DFT results

| Crystal | Space group | System | Functional | Remark | Result | experiment |
|---|---|---|---|---|---|---|
| Y2Ni2Te (yttrium nickel telluride) | P-6m2 | - | r2SCAN meta-GGA | - | unit-cell edge length a 4.025 Å; lattice parameter c 7.921 Å; ρ 6.318 g/cc; mean distance to the closest neighbouring atom 2.740 Å | - |
| GaAl2N3 (gallium aluminum nitride) | Imm2 | - | GW (G0W0@r2SCAN) | - | calculated direct band gap 4.865 eV | GaAl2N3 (alloy, P63mc): band gap = 4.87 eV (film, optical transmittance and reflectance) |
| Li2ThGeSe3S | Pm | - | revTPSS | doubtful: it includes the strain energy of another functional's geometry | formation energy per atom -1.25 eV atom⁻¹ | - |
| RbZnSb (rubidium zinc antimonide) | P6_3/mmc | keeping the KZnSb lattice | DFT (PBEsol) | - | calculated Eg 0.67 eV | - |
| BaSi2 (barium silicide) | P6_3/mmc | keeping the SrSi2 lattice | r2SCAN meta-GGA | - | ρab (phonon-limited, 300 K) 23.03 μΩ-cm; c-axis ρe-ph at 300 K 33.71 μΩ-cm; EPC constant λ 0.371; electronic MFP λe (T = 300 K) 8.971 nm | - |
| In2Ga2S5Se | C2 | -1.5% uniaxial strain along [100] | r2SCAN meta-GGA | - | mean atomic volume 20.7 Å³ per atom | - |
| Ta2WSnS8 | P3m1 | - | DFT-LDA | - | density of states within about 0.4 eV of the Fermi energy 0.382 states/eV per atom | - |
| V3C2 (vanadium carbide) | R-3c | - | HSE06 hybrid DFT | - | density of states within about 0.2 eV of the Fermi energy 0.454 states/eV per atom; Voigt–Reuss–Hill shear modulus 131.8 GPa; VRH-averaged elastic modulus E 344.0 GPa; elastic tensor component C11 460.0 GPa; elastic tensor component C12 236.2 GPa; elastic tensor component C13 184.8 GPa | - |